compound, space group, system, functional, remark, result, measured
CoTiO3, R-3, on the r2SCAN+U structure, r2SCANh, -, calculated min. direct gap 2.95 eV, -
AlB2-type VB₂, P6/mmm, -, DFT-LDA, -, elastic stiffness c33 540 GPa; elastic stiffness c44 256 GPa; elastic stiffness c66 305 GPa, -
Ba₂SmInTe₅, Cmc2₁, -, r2SCAN+rVV10, 4f levels left out, calculated E_g 1.01 eV, -
ScNi2, Fd-3m, -, B3LYP, -, formation energy -0.52 eV atom⁻¹, "formation enthalpy = -129 kJ/mol (give or take 0.024, by direct synthesis calorimetry)"
xenotime HoPO₄, -, -, r2SCAN+rVV10, the highest polar mode's, frequency of the q = 0 transverse optical mode 1066 cm-1, -
scheelite-type SrMoO₄, I4₁/a, -, PBE+U, -, top Γ-point phonon frequency ν_max with the long-range dipole-dipole (LO-TO) correction 886 cm-1, -
CoBr₂, P3̄m1, -, MS2, -, calculated E_g 1.65 eV, "CoBr2 (P-3m1): band gap = 3.0 eV (film, 1 layer, scanning tunnelling spectroscopy)"
CsNbB₂O₆, Pmn2₁, -, PBE0, -, calculated E_g 5.85 eV, -
Ti₂Ag, I4/mmm, -, r2SCAN meta-GGA, -, cell parameter a 2.936 angstrom; lattice constant c 11.887 angstrom, "a = 2.96, c = 11.85 Å (MoSi2 type (C11b), converted to the accepted unit cell)"
MgGa2S4, C2/c, -, HSEsol, "of the electrons alone, at long wavelengths", refractive index 2.26; linear birefringence 0.0697, -
cubic CoSe2, Pa-3, -, rVV10, -, net spin moment 0.32 μ_B/atom, -
cubic diamond (C), -, -, r2SCAN-L, without LO-TO splitting, top zone-centre optical mode 1296 cm-1, "highest zone-centre phonon = 1332 cm⁻¹ (diamond, single crystal, Raman)"
Na₂Te, Fm3̄m, -, OFR2, -, formation energy -1.00 eV atom⁻¹, formation enthalpy = -351.3 kJ/mol (298 K)
tetragonal LaC2, I4/mmm, -, r2SCAN0, -, formation energy -0.33 eV atom⁻¹, formation enthalpy = -17 kcal/mol (298 K)
C15 ZrMo₂, Fd3̄m, -, rev-vdW-DF2, -, formation energy -0.13 eV atom⁻¹, "formation enthalpy = -17.4 kJ/mol (powder, high-temperature direct synthesis calorimetry)"
ilmenite NaBiO3, R-3, on the r2SCAN structure, DD-r2SCANH with spin-orbit coupling, -, calculated min. direct gap 3.67 eV, -